compound	space group	case	theory	remark	result	lab value
Ir3AgCu2Al2	Pmmm	-	r²SCAN	-	DOS within ~0.2 eV of EF 0.417 states/eV per atom; Voigt–Reuss–Hill shear modulus 87.14 GPa; Hill-averaged Young's modulus 230.4 GPa; Poisson's ratio from the Hill-averaged bulk and shear moduli 0.322; longitudinal wave speed cL in a polycrystal 4.995 km s⁻¹; S-wave velocity of the polycrystalline material 2.559 km s⁻¹	-
SrLaPt2P2	P-3m1	biaxially strained by +2% in the (0001) plane	MS-PBEl	-	DOS within ~0.2 eV of EF 0.216 states/eV per atom; E_strained − E_unstrained 13.69 meV per atom; mean in-plane stress σ∥ (positive = tensile) 4.989 GPa	-
CdAuSb	P63mc	-	HSE06	-	DOS within ~0.2 eV of EF 0.278 states/eV per atom	-
VPt3	P63/mmc	spins alternating (0001) planes	GGA-PBEsol	-	DOS within ~0.2 eV of EF 1.153 states/eV per atom; maximum atom-resolved spin moment 0.594 μ_B; energy difference E − EFM (reference initialized as FM) 0.50 meV per V atom	VPt3 (phase not stated): ordered moment 1 μB (for V, 1.7 K, atomically ordered)
ZrPt2Se3Te3	P3m1	-	OFR2	-	DOS within ~0.2 eV of EF 0.241 states/eV per atom	-
IrRh7	Fm-3m	-	HSE06	-	DOS within ~0.2 eV of EF 0.887 states/eV per atom; Voigt–Reuss–Hill shear modulus 186.4 GPa; Hill-averaged Young's modulus 465.3 GPa; elastic stiffness constant C11 505.1 GPa; elastic stiffness constant C12 208.8 GPa; elastic stiffness constant C44 217.4 GPa	-
Al5PtNi2	I4/mmm	on the lattice of Fe5PtNi2	GGA-PBEsol	-	DOS within ~0.2 eV of EF 0.186 states/eV per atom	-
Mn8Sn	I4/mmm	-	optB88-vdW	-	DOS within ~0.2 eV of EF 1.193 states/eV per atom	-
Cu4Al	I4/m	-	LAK	-	DOS within ~0.2 eV of EF 0.283 states/eV per atom	-
Co6AlGa	P4/mmm	+1.5% biaxial strain in the (110) plane, other dimensions held	GGA-PBEsol	-	DOS within ~0.2 eV of EF 1.483 states/eV per atom; spin polarization near EF -74.85 %; maximum atom-resolved spin moment 1.590 μ_B; mean in-plane stress σ∥ (positive = tensile) 6.404 GPa	-
NiFe	Pm-3m	-	r²SCAN	-	DOS within ~0.2 eV of EF 1.309 states/eV per atom; ⟨vF⟩ 3.103 10⁵ m/s; spin polarization near EF -78.90 %; maximum atom-resolved spin moment 3.146 μ_B; energy per atom referenced to the P42/mmc structure 122.2 meV per atom	Fe0.5Ni0.5 (alloy, Fm-3m): ordered moment 2.6 μB (for Fe, neutron diffraction and magnetometry)
HfAuCuIn	F-43m	on the lattice of HfPdCuIn	HSE06	-	DOS within ~0.2 eV of EF 0.268 states/eV per atom	-
WRh2Al	P4/mmm	+2% biaxial strain in the (100) plane, other dimensions held	vdW-DF-cx	-	DOS within ~0.2 eV of EF 0.351 states/eV per atom; ⟨vF⟩ 5.494 10⁵ m/s	-
SrCaCu2Al6	Amm2	-	r²SCAN	-	DOS within ~0.2 eV of EF 0.341 states/eV per atom	-
Zr3Fe2Cu	P4/mmm	-	r²SCAN	-	DOS within ~0.2 eV of EF 0.577 states/eV per atom	-
NbV2P	Cmcm	biaxially strained by -3% in the (001) plane	r²SCAN	-	DOS within ~0.2 eV of EF 0.502 states/eV per atom; mean in-plane stress σ∥ (positive = tensile) -13.02 GPa	-
Au2CuSbS4	I-42m	at the lattice parameters of Ag2CuSbS4	HSE06	-	DOS within ~0.2 eV of EF 0.041 states/eV per atom	-
Sr2PtAl	R3m	-	HSE06	-	DOS within ~0.2 eV of EF 0.717 states/eV per atom; ⟨vF⟩ 4.547 10⁵ m/s	-
NpAl3	Pm-3m	+1.5% strain applied along the [110] axis	GGA-PBEsol	not the ground state	DOS within ~0.2 eV of EF 1.900 states/eV per atom; ⟨vF⟩ 1.236 10⁵ m/s; spin polarization near EF 72.61 %; maximum atom-resolved spin moment 3.322 μ_B; E_strained − E_unstrained 2.028 meV per atom; uniaxial stress (+ tensile, − compressive) 2.152 GPa	unstrained NpAl3 (Pm-3m): ordered moment 1.3 μB (polycrystal, for Np, neutron diffraction and 237Np Mössbauer spectroscopy)
ZrTe3	Cmcm	at 4.5 GPa	HSE06+D3(BJ)	-	DOS within ~0.2 eV of EF 0.203 states/eV per atom	-
Ba2CuO3	Immm	biaxially strained by +1.2% in the (001) plane	r²SCAN	-	DOS within ~0.2 eV of EF 0.116 states/eV per atom; E_strained − E_unstrained 1.992 meV per atom; mean in-plane stress σ∥ (positive = tensile) 1.753 GPa	-
dimanganese nitride	P63/mmc	-	HISS	-	DOS within ~0.2 eV of EF 0.302 states/eV per atom; Voigt–Reuss–Hill shear modulus 210.7 GPa; Hill-averaged Young's modulus 505.0 GPa; elastic stiffness constant C11 540.7 GPa; elastic stiffness constant C12 143.3 GPa; elastic stiffness constant C13 100.2 GPa	-
Hf3Te2	I4/mmm	ε = +2.25% along [100], all other strain components zero	LDA	-	DOS within ~0.2 eV of EF 0.499 states/eV per atom	-
Lu2IrCo	P4/mmm	P = 2.5 GPa	GGA-PBEsol	doubtful: the k-mesh, or the interpolation on it, may be too coarse	DOS within ~0.2 eV of EF 0.406 states/eV per atom	-
TaSe2	R-3m	-0.8% biaxial strain in the (0001) plane	r2SCAN+D3(BJ)	-	DOS within ~0.2 eV of EF 0.509 states/eV per atom; ⟨vF⟩ 5.240 10⁵ m/s; E_strained − E_unstrained 1.463 meV per atom; mean in-plane stress σ∥ (positive = tensile) -1.329 GPa	-
NbW2S2Se4	P3m1	-	r2SCAN+D3(BJ)	-	DOS within ~0.2 eV of EF 0.352 states/eV per atom	-
Mn4CoPtNi4	P4/m	biaxially strained by +3% in the (001) plane	HSE06	not the ground state	DOS within ~0.2 eV of EF 0.291 states/eV per atom; spin polarization near EF -22.87 %; maximum atom-resolved spin moment 3.949 μ_B	-
MoRh8	I4/mmm	biaxially strained by -2% in the (001) plane	AM05	-	DOS within ~0.2 eV of EF 1.024 states/eV per atom	-
Ca2Cu3As	R-3m	-	GGA-PBEsol	-	DOS within ~0.2 eV of EF 0.497 states/eV per atom	-
Zr4RhFe	I422	-	vdW-DF-cx	-	DOS within ~0.2 eV of EF 1.009 states/eV per atom	-
Nb3V	Cmcm	-3% strain applied along the [001] axis	r²SCAN	-	DOS within ~0.2 eV of EF 1.482 states/eV per atom; E_strained − E_unstrained 6.873 meV per atom; uniaxial stress (+ tensile, − compressive) -3.950 GPa	-
MoW2Ge	Ama2	-	WC	-	DOS within ~0.2 eV of EF 0.479 states/eV per atom	-